Computed values

compound  method  maximum aqueous decomposition free energy per molybdenum atom between −0.2 and 0.2 V at pH 0 [eV]
Chevrel-phase PbMo₆Se₆S₂  derived from a Pourbaix diagram (r2SCAN, with tabulated energies of ions and oxides)  0.61